First-principles data

Formula, Symmetry, System, Method, Remark, Result, expt.
LaPd2Cd, R-3m, -, hybrid DFT (HSE06), without LO-TO splitting, maximum zone-center phonon frequency (no LO-TO splitting) 167 cm^-1, -
Mn2CoSn, F-43m, (111) plane strained biaxially by -2%, MS-PBEl, "doubtful: the run may have ended in a false, metastable or unconverged electronic or spin state", total magnetic moment per atom 2.2 μB per atom, "unstrained Mn2CoSn (F-43m): saturation moment per atom 0.745 μB (polycrystal, 5 K, SQUID)"
PbClBr, P4/nmm, -, DFT (r2SCAN), without LO-TO splitting, maximum zone-center phonon frequency (no LO-TO splitting) 174 cm^-1, -
LaAgIn2, R3m, -, hybrid DFT (HSE06), -, computed bandgap energy 0.0 eV, -
Na2H2Cl3F, Pm, -, DFT (r2SCAN), -, ΔEf -1.6 eV per atom, -
TiMoAl, P63/mmc, -, MS2, -, electronic DOS in a window of about ±0.2 eV centered on the Fermi energy 0.529 states/eV per atom, -
Li4NCl, R-3m, (0001) plane strained biaxially by +1%, WC, -, computed lowest direct band-gap energy E_dir 1.876 eV, -
Cd5S2Se2Te, R3m, -, DFT (r2SCAN), -, directionally averaged hole effective mass (harmonic mean) 0.289 m_e, -
Nowotny–Juza LiZnP, -, at 6 GPa, PBEsol on HSE06 bands+SOC, -, "300 K electron mobility averaged over x, y and z 331.9 cm²/(V s); one-third of the trace of the hole mobility tensor at room temperature 212.1 cm²/(V s)", "LiZnP (F-43m) at ambient pressure: electron mobility 5.7 cm²/(V s), hole mobility 25 cm²/(V s)"
IrRuPt2O8, Immm, -, DFT-PBEsol, doubtful, highest zone-center phonon frequency of the computed cell 740.4 cm^-1, -
BiTeF, P63mc, (0001) plane strained biaxially by -1%, DFT-PBEsol, -, static k value 29, -
PtNiIrAl3, P4mm, -, HISS+SOC, -, average volume per atom 13 Å^3/atom, -
Na2Li2Cl3Br, P4/mmm, -, DFT-PBEsol, -, B0 28 GPa, -
InAl3As2Sb2, R3m, (0001) plane strained biaxially by +1.5%, PET-OMAD-S (machine-learned potential), -, lowest optical-branch frequency at the BZ center (negative for an imaginary mode) 40.45 cm^-1, -
MgSnO3, R3c, -, hybrid DFT (HSE06), -, computed bandgap energy 4.1 eV, "MgSnO3 (phase not stated): optical gap 3.38 eV (film, direct allowed, spray-deposited from 1:1 Mg:Sn solution, annealed at 500 C, Tauc plot)"
ordered Hf0.75Ti0.25C, Pm-3m, -, HSE03, -, lowest optical-branch frequency at the BZ center (negative for an imaginary mode) 154.8 cm^-1, -
CuInSe2, P3m1, -, N12, without LO-TO splitting, maximum zone-center phonon frequency (no LO-TO splitting) 227 cm^-1, CuInSe2 (I-42d): highest zone-centre phonon 212 cm⁻¹ (unpolarised far-infrared reflectivity)
PtTe, R3m, -, HISS, -, computed bandgap energy 0.0 eV, "PtTe (R-3m): band gap 0 eV (a metal, no gap)"
HfRuIrAl, F-43m, -, AM05, doubtful: it includes the strain energy of another functional's geometry, ΔEf -0.9 eV per atom, -
NiRe2O8, P-3m1, "under biaxial strain of +3% in the (0001) plane, other dimensions fixed", LDA+U, -, highest spin moment of any atom 1.796 μ_B; strain energy Es 9.723 meV per atom; mean in-plane stress σ∥ (positive = tensile) 3.627 GPa, -
V2SSe2Te, P3m1, -, DFT (LDA), -, total magnetic moment per atom 0.0 μB per atom, -
Ca4SnTe5, I4/mmm, -, TASK, -, computed lowest direct band-gap energy E_dir 1.244 eV, -
Pt2CuAl3, P-3m1, -, DFT (LDA), -, ΔEf -0.8 eV per atom, -
Ca2LaNbO6, R-3, -, mBEEF, -, average volume per atom 15 Å^3/atom, -
Ti4NbCo, P4/mmm, under +4.5% shear between [001] and [100], DFT-PBEsol, -, electronic DOS in a window of about ±0.2 eV centered on the Fermi energy 1.148 states/eV per atom; spin polarization near EF -0.42 %; highest spin moment of any atom 0.316 μ_B; strain energy Es 5.319 meV per atom; τ 2.351 GPa, -
LiHfNO, Pmmn, -, DFT-PBEsol, -, average electron effective mass 0.57 m_e, -
Mg4ZnS3Se2, R3m, (0001) plane strained biaxially by -1%, DFT (r2SCAN), -, average volume per atom 23 Å^3/atom, -
W3MoCo2, Fmm2, -, DFT-PBEsol, -, average volume per atom 14 Å^3/atom, -
Cd6STe5, C222, -, DFT (LDA), -, average volume per atom 32 Å^3/atom, -
In3GaAs2P2, Pmm2, -, DFT-PBEsol, -, lowest optical-branch frequency at the BZ center (negative for an imaginary mode) 51.98 cm^-1; average lattice thermal conductivity at room temperature 20.05 W m⁻¹ K⁻¹; isotropic average of the lattice thermal conductivity tensor at room temperature in the absence of isotopic disorder 20.11 W m⁻¹ K⁻¹, -
NbPt2, I4/mmm, -, PET-OMat-S (machine-learned potential), -, average volume per atom 17 Å^3/atom, NbPt2 (Immm): volume 15.60 Å³/atom (diffraction)
Ta5Ru, C2/m, -, DFT-PBEsol, -, electronic DOS in a window of about ±0.2 eV centered on the Fermi energy 0.669 states/eV per atom; VRH shear modulus G 92.15 GPa; polycrystalline Young's modulus (Hill) 244.0 GPa; νH 0.324; vL (polycrystal) 4.624 km/s; polycrystalline transverse sound velocity 2.358 km/s, -